1. Heusler Cu2ZrAl (space group Fm-3m), compare: elements: LDA volume in the local-density approximation 14.27 Å³ per atom, E_f (LDA) -0.384 eV atom⁻¹
2. monocalcium aluminate (CaAl2O4) (space group P2_1/m), compare: structure: LDA volume in the local-density approximation 10.42 Å³ per atom, E_f (LDA) -3.422 eV atom⁻¹; vs measured: CaAl2O4 (P21/c): volume = 12.76 Å³/atom (diffraction); CaAl2O4 (orthorhombic): formation enthalpy = -2326 kJ/mol, or -3.444 eV/atom
3. BaIn2Te4 (space group Cccm), compare: elements: LDA volume in the local-density approximation 35.22 Å³ per atom, E_f (LDA) -0.753 eV atom⁻¹
4. InTiAsO6 (space group P312), compare: mixture: LDA volume in the local-density approximation 10.54 Å³ per atom, E_f (LDA) -2.254 eV atom⁻¹